Compound	Symmetry	Case	Theory	Remark	Result	experiment
Sr3UO6	R3	-	r2SCAN	-	total magnetic moment per atom 0.0 μ_B/atom	-
HfCdTl2Se4	No. 15	-	r2SCAN+rVV10	-	total magnetic moment per atom 0.0 μ_B/atom	-
Pd3P	Pnma	-	r2SCAN	-	atomic volume 15 Å^3/atom	volume = 14.35 Å³/atom (diffraction)
ScYB4	No. 47	-	r2SCAN	-	total magnetic moment per atom 0.0 μ_B/atom	-
Al3Pt3RhSi	No. 146	-	r2SCAN	-	atomic volume 14 Å^3/atom	-
WCs2O4	No. 62	-	r2SCAN	-	ε_inf 2.66; lowest Γ-point optical vibrational wavenumber 15 1/cm; top of the phonon spectrum at Γ with the LO–TO correction applied 938 1/cm	-
KAsSe2	No. 15	-	r2SCAN+rVV10	-	total magnetic moment per atom 0.0 μ_B/atom	-
Sn3SeS2	No. 14	gap: HSE06, wavelength: 1550, thickness: 500	r2SCAN with independent particles and HSE06's gap, where absorption reaches 1 per μm	by direct transitions alone, 0.34 eV above the indirect gap	absorption onset (α = 1 μm⁻¹) 1.67 eV	-